Calculated properties

| compound | space group | case | lab value | theory | mean atomic volume [A^3/atom] |
|---|---|---|---|---|---|
| Ti2TaRh | Ama2 | - | - | DFT-r2SCAN | 16.1 |
| MgSc2Fe | P4/mmm | - | - | DFT-PBEsol | 18.8 |
| Na5CuN2 | I4/mmm | at 6 GPa | - | MACE-MPA-0 (machine-learned potential) | 20.3 |
| Li2RbBrCl2 | No. 71 | uniaxially strained by -0.8% along [010] | - | SevenNet-l3i5 (machine-learned potential) | 25.4 |
| Ta3TiC2 | No. 12 | - | - | DFT-r2SCAN | 13.7 |
| ordered KGaI0.5Br2.5 | No. 1 | - | - | DFT-PBEsol | 32.7 |
| cubic BN | - | - | volume 5.91 Å³/atom (diffraction) | DFT-r2SCAN | 5.9 |
| BAl3P4 | No. 38 | - | - | GFN1-xTB (tight binding) | 19.1 |
| BaMgZn2 | R3m | -1% uniaxial strain along [0001] | - | DFT-HSE06 | 28.2 |
| SrB6 | No. 221 | - | - | PET-OMat-S (machine-learned potential) | 10.5 |
| LuY7C3N | No. 160 | under 1.5 GPa pressure | - | r²SCAN+SOC | 21.7 |
| Sn2KAs2 | No. 166 | - | - | DFT-r2SCAN | 28.5 |